Task: estimate the HSE06+D3(BJ)-ATM result for Ba2ZrTiO6 in Amm2.
Answer: calculated smallest direct gap 4.707 eV

Task: estimate the DFT-PBEsol result for W3MoSi8 in C2/m (at 5 GPa).
Answer: density of states within about 0.4 eV of the Fermi level 0.121 states/eV per atom

Task: estimate the DFT-PBEsol result for CdHgSe2 in P-4m2 (-4.5% biaxial strain in the (001) plane).
Answer: energy relative to the unstrained cell 16.35 meV/atom and mean in-plane stress, positive in tension -2.055 GPa

Task: estimate the rev-vdW-DF2 result for Sn2AsF in Pmn21 (on the lattice of Sn2PF).
Answer: mean distance to the nearest neighbour 2.500 Å and mean distance from the As site to its 4 nearest neighbours 2.694 Å

Q: What does LAK give for RbAu (rubidium auride) in Pm-3m?
A: The volume is 36.7 Å³/atom.
In the lab, it shows a volume of 34.64 Å³/atom (diffraction).

Task: estimate the DFT-PBEsol result for Na2VNbO6 in Fm-3m.
Answer: bulk modulus 195 GPa

Q: What does DFT-r2SCAN give for Th2AsPTe2 in P-4m2?
A: The density of states within about 0.2 eV of the Fermi level is 0.252 states/eV per atom.

Q: What does DFT-PBEsol give for LaInO3 in P3m1?
A: The volume is 14.2 Å³/atom.
In experiments on LaInO3 (Pnma), the volume is 13.97 Å³/atom (295 K, diffraction).

Task: estimate the Tersoff (force field) result for wurtzite SiGe (+3% biaxial strain in the (0001) plane).
Answer: energy relative to the unstrained cell 22.73 meV/atom and mean in-plane stress, positive in tension 5.442 GPa

Q: What does MACE-MPA-0 (machine-learned potential) give for Ba2NbSnO6 in I4/m?
A: The formation energy is -2.60 eV/atom.

Task: estimate the DFT-PBEsol result for In5P2Sb3 in R3m.
Answer: volume 30.7 Å³/atom

Q: What does MACE-MPA-0 (machine-learned potential) give for HfO2 (hafnium oxide) in P3_121?
A: The volume is 25.3 Å³/atom.
Experimentally, HfO2 (P21/c) has a volume of 11.53 Å³/atom (diffraction).

Q: What does MS2 give for Au2CoIn in P3m1?
A: The density of states within about 0.2 eV of the Fermi level is 0.414 states/eV per atom, the mean Fermi velocity is 4.963 10⁵ m/s, the spin polarisation near the Fermi level is -38.20 % and the largest spin moment on one atom is 1.782 μB.

Task: estimate the PET-OMat-S (machine-learned potential) result for L12 Fe3Ni (-3.6% biaxial strain in the (111) plane).
Answer: energy relative to the unstrained cell 44.82 meV/atom and mean in-plane stress, positive in tension -22.30 GPa

Task: estimate the WC result for 4H-zinc sulfide (+1.6% biaxial strain in the (0001) plane).
Answer: calculated band gap 1.73 eV
Experimentally, unstrained ZnS (4H, P63mc) has a band gap of 3.85 eV.

Q: What does DFT-PBEsol give for CuBiSeTe in R3m?
A: The lattice constant a is 4.611 Å, the lattice constant c is 19.55 Å, the density is 6.629 g/cm³ and the mean distance to the nearest neighbour is 2.592 Å.

Q: What does MACE-MPA-0 (machine-learned potential) give for NaLaTi2S6 in P4/mmm?
A: The volume is 21.4 Å³/atom.

Q: What does DFT-PBEsol give for Ga4Al2P5Sb in Cm (-0.8% biaxial strain in the (010) plane)?
A: The longest distance from P to its first shell of neighbours is 2.399 Å and the strain normal to the (010) plane is 0.484 %.

Task: estimate the vdW-DF-cx result for LiNbO3 (lithium niobate) in C2/m.
Answer: volume 11.9 Å³/atom
Measurements on LiNbO3 (R3c) find a volume of 10.55 Å³/atom (diffraction).

Q: What does DFT-PBE give for WMo4 in Fmmm (+1% biaxial strain in the (001) plane)?
A: The volume is 16.1 Å³/atom.

Q: What does DFT-r2SCAN give for Ba2SrPbHf4O12 in I4/mmm (-2.4% uniaxial strain along [100], other dimensions held)?
A: The energy relative to the unstrained cell is 8.748 meV/atom and the uniaxial stress, positive in tension is -8.164 GPa.

Task: estimate the MACE-MPA-0 (machine-learned potential) result for ferroselite (iron diselenide) (+3% uniaxial strain along [001]).
Answer: lowest optical phonon at the zone centre (negative if imaginary) 113.3 cm⁻¹

Q: What does DFT-PBE give for K2TaNbO6 in P4/mmm (+3% shear strain between [110] and [001]) (remark: doubtful)?
A: The hole mass (harmonic mean over directions) is 1.455 m_e.

Task: estimate the DFT-PBE result for PbTiO3 in I4/mcm (at 4 GPa).
Answer: lattice constant a 5.563 Å, lattice constant c 7.898 Å, density 8.235 g/cm³, mean distance to the nearest neighbour 2.116 Å, shortest distance from O to its first shell of neighbours 1.972 Å and longest distance from O to its first shell of neighbours 1.975 Å
Experiment gives PbTiO3 (P4mm) at ambient pressure a density of 7.78 g/cm³ (ceramic).